Simulation summary

TPSS gives IrCoNiSi6 in I4mm (at 12 GPa) a N(E) within ~0.2 eV of EF of 0.258 states/eV per atom. DFT (r2SCAN) predicts that Sn₅Se₂Te₃ in R3̄m (-2.4% [0001] uniaxial strain) has a lattice parameter along the a axis of 4.444 angstrom, a lattice parameter c of 52.52 angstrom, a calculated density of 6.290 g/cm³, a nearest-neighbor distance averaged over all atoms of 3.092 angstrom, a shortest Te–neighbor distance in the first coordination shell of 3.156 angstrom and a distance from Te to its farthest first-shell neighbor of 3.164 angstrom. DFT (PBE) gives MoK₂Cl₃Br₃ in R3m a heat of formation of -1.33 eV per atom. Measurements on AlSb (F-43m) find an electronic permittivity of 10 (300 K) and a refractive index of 3.4 (approximate). DFT (PBE) gives AlSb (remark: doubtful) a one-third of the trace of the high-frequency dielectric tensor of 12.06 and a long-wavelength index of refraction (isotropic average) of 3.473. PET-OMat-S (machine-learned potential) predicts that TiHfZrSr₃O₉ in Amm2 (at 3 GPa) has a mean atomic volume of 13.4 Å³ per atom. DFT (PBEsol) predicts that AlCrB₃ in Cm (biaxial ε∥ = -2%, (001) plane) has a ΔE vs. the undeformed cell of 12.71 meV per atom and an average in-plane normal stress (+ tensile, − compressive) of -11.63 GPa. DFT (PBEsol) gives YGaAl2N4 in Pm a mean atomic volume of 12.4 Å³ per atom. Experiment gives unstrained AgGaS2 (I-42d) a volume of 21.30 Å³/atom (diffraction). DFT (PBE) gives chalcopyrite AgGaS2 in I-42d (-1% biaxial strain in the (001) plane) a mean atomic volume of 22.0 Å³ per atom. DFT (PBE) gives BiScAl2O6 in I-42m a hole conductivity effective mass (directional harmonic mean) of 1.029 m_e. DFT (r2SCAN) predicts that NaRbSe in F4̄3m (remark: doubtful) has a hole conductivity effective mass (directional harmonic mean) of 2.550 m_e. PBE+D3(BJ) predicts that HfZrS₃Se in P3m1 has an effective mass of electrons of 0.59 m_e. DFT (PBE) gives BaCu2O2 in I41/amd (remark: without LO-TO splitting) a maximum zone-center phonon frequency (no LO-TO splitting) of 580 cm-1.